Calculated properties

[r²SCAN] monoclinic In2B3N3P2 [Cm], pressurized to 5 GPa: atomic volume = 11.4 A^3/atom
[PBE] tetragonal Pb2Pd [I4/mcm], -3% uniaxial deformation along [001]: atomic volume = 24.0 A^3/atom; vs experiment: unstrained Pb2Pd (I4/mcm): volume = 22.95 Å³/atom (diffraction)
[HSE06@PBE] tetragonal SnZnO2 [P4mm], at the lattice parameters of CdSnO2: computed energy band gap = 2.07 eV
[PBEsol] monoclinic TaSi4CGe4 [Cm]: atomic volume = 18.9 A^3/atom
[HSE06@PBE] rhombohedral SnZn2SiO6 [R3], +1.2% (0001) biaxial strain: computed direct band gap = 4.145 eV
[PBEsol] orthorhombic Hf2Ti3C2N3 [Imm2]: D(E) averaged from about 0.2 eV below to about 0.2 eV above E_F = 0.344 states/eV per atom
[PBE] rhombohedral Al2Ga3P4As [R3m]: E_f = -0.49 eV atom⁻¹
[r2SCAN+rVV10] hexagonal Be (beryllium) [P63/mmc]: D(E) averaged from about 0.2 eV below to about 0.2 eV above E_F = 0.055 states/eV per atom, ħω_p (directional average) = 5.943 eV, free-carrier plasma energy in the ab plane = 6.388 eV, c-axis Drude plasma frequency = 4.934 eV, orientationally averaged ρλ figure of merit = 18.82 10⁻¹⁶ Ω m², ρλ figure of merit for basal-plane transport = 16.68 10⁻¹⁶ Ω m²
[PET-OMat-S (machine-learned potential)] monoclinic ordered In0.5Al1.5O3 [Cm], -2.25% (100) biaxial strain: atomic volume = 10.7 A^3/atom
[LDA] trigonal ordered Ga0.5Al0.5P [P3m1]: frequency of the lowest Γ-point optical mode (negative values denote imaginary frequencies) = 86.62 cm-1, mean high-frequency relative permittivity = 9.448
[LDA] rhombohedral ordered GaTe0.5Se0.5 [R3m] (remark: doubtful: the gap is so narrow that the bands may be inverted): reciprocal of the direction-averaged inverse hole effective mass = 0.155 m0
[PBEsol] Zn2SeTe [P3m1], +3% biaxial strain in the (0001) plane, other dimensions held: mean distance to the closest neighbouring atom = 2.530 angstrom, d_min(Te–first shell) = 2.627 angstrom, longest Te–neighbour distance in the first coordination sphere = 2.655 angstrom
[WC] trigonal NbVN2 [P3m1]: D(E) averaged from about 0.2 eV below to about 0.2 eV above E_F = 0.547 states/eV per atom, Fermi-surface average of v_F = 2.639 10⁵ m/s
[PBEsol] hexagonal MnBi (manganese bismuthide) [P63/mmc]: a = 4.225 angstrom, c = 5.627 angstrom, mass per unit volume = 10.07 g/cc, mean distance to the closest neighbouring atom = 2.815 angstrom; vs experiment: a = 4.27, c = 6.15 Å (NiAs type), density = 9040 kg/m³ (NiAs type)
[PBEsol] Si5C3 [Pm]: atomic volume = 11.5 A^3/atom
[LDA] CoNiO2 [P2/m] (remark: doubtful): D(E) averaged from about 0.4 eV below to about 0.4 eV above E_F = 0.981 states/eV per atom
[optB88-vdW] orthorhombic Zn3Pt3Sb2 [Pmm2], pressurized to 2 GPa (remark: doubtful: it relaxed to a cell whose proportions differ from the given one's by over 8%): D(E) averaged from about 0.2 eV below to about 0.2 eV above E_F = 0.375 states/eV per atom
[PET-MAD-S 1.6 (machine-learned potential)] tetragonal calcium titanium trioxide, -1% (001) biaxial strain: atomic volume = 11.0 A^3/atom; vs experiment: unstrained CaTiO3 (I4/mcm): volume = 11.76 Å³/atom (298 K, diffraction)
[RPBE] tetragonal ordered Cd0.5Hg0.5Te [P-4m2]: C44 = 13.24 GPa, polycrystalline Poisson's ratio ν (Hill average) = 0.332, polycrystalline longitudinal elastic wave velocity v_l = 2.591 km/s, polycrystalline shear wave velocity = 1.300 km/s, Debye temperature derived from elastic moduli = 128.8 K
[PBE] GaAl3AsSb3 [R3m]: E_f = -0.22 eV atom⁻¹
[GFN1-xTB (tight binding)] zinc-blende gallium monophosphide [F-43m], +0.8% (001) biaxial strain: atomic volume = 22.7 A^3/atom; vs experiment: unstrained GaP (F-43m): volume = 20.24 Å³/atom (diffraction)
[WC] LiCl [P63/mmc] (remark: doubtful): reciprocal of the direction-averaged inverse hole effective mass = 2.001 m0
[HSE06] InB3P4 [Amm2]: computed energy band gap = 0.00 eV
[r²SCAN] tetragonal Al3AsSb2 [I-4m2]: computed direct band gap = 1.305 eV